DFT results

## C<sub>11</sub>H<sub>7</sub>N (P2<sub>1</sub>, #4), +2.25% biaxial strain in the (001) plane
r2SCAN+D3(BJ) results
hole effective mass m<sub>h</sub>* harmonically averaged over directions: 2.955 mₑ

## Fe<sub>2</sub>RhMn<sub>3</sub>Ni<sub>2</sub> (R3m, #160)
PET-OMat-S (machine-learned potential) results
cell volume per atom: 11.5 Å3/atom

## CsBiSSe (R3m, #160), +0.8% biaxial strain in the (0001) plane
PET-OMat-S (machine-learned potential) results
E<sub>strain</sub>: 0.759 meV atom⁻¹
average of the two in-plane principal stresses (tension taken as positive): 0.450 GPa

## octahydridosilsesquioxane (Si<sub>2</sub>O<sub>3</sub>H<sub>2</sub>) (R-3, #148)
DFT-LDA results
cell volume per atom: 11.4 Å3/atom
measured: volume 13.20 Å³/atom (diffraction)